Computed values

Task: estimate the r2SCAN+U result for a (0 1 2)-oriented surface of Ga5Cr3O12 [P2_1/m, no. 11].
Answer: surface energy 2.0 J m-2

Q: What does the study of doping limits (r2SCAN, against HSE06's band edges) give for Y2O2Te [I4/mmm]?
A: The p-type Fermi-level pinning energy above the valence-band maximum is -0.19 eV.

Q: What does r²SCAN give for Zr10Pb3B14Bi [P3m1, no. 156]?
A: The mean atomic volume is 14 Å^3/atom.

Q: What does r²SCAN give for AgBi8Sc7(BO3)16 [P-1, no. 2]?
A: The bulk modulus B_0 is 144 GPa.

Q: What does r²SCAN give for HfSn4O10 [Pmma, no. 51]?
A: The shear modulus is 100 GPa and the modulus of elasticity in tension is 259 GPa.

Task: estimate the r²SCAN result for a (0001)-oriented surface of Nb3C2O2 [P-3m1, no. 164].
Answer: surface energy 0.1 J m-2

Q: What does r²SCAN give for Zr2Ni3Si [P63/mmc]?
A: The ρ is 7.65 g/cm3, the energy above the convex hull of competing phases is 52 meV/atom, the cohesive energy per atom is 5.64 eV/atom and the N(E_F) is 0.77 per eV per atom.

Q: What does r2SCAN+rVV10 give for Pt3Rh4Se13 [P-3]?
A: The enthalpy of formation is -0.5 eV/atom.

Task: estimate the r²SCAN result for a (0 0 1)-oriented surface of HfSnO4 [P2/m, no. 10].
Answer: surface energy 1.5 J m-2

Task: estimate the r2SCAN+rVV10 result for La2CoZnB [P4/nmm, no. 129] (remark: the magnetic order is undecided).
Answer: net magnetization 0.0 μ_B/atom

Task: estimate the r²SCAN result for Ba2IrPd [P-3m1].
Answer: enthalpy of formation -0.3 eV/atom

Task: estimate the r²SCAN result for HfGe2 [P-4m2, no. 115].
Answer: mean atomic volume 18 Å^3/atom
In experiments on HfGe2 (Cmcm), the volume is 18.03 Å³/atom (diffraction).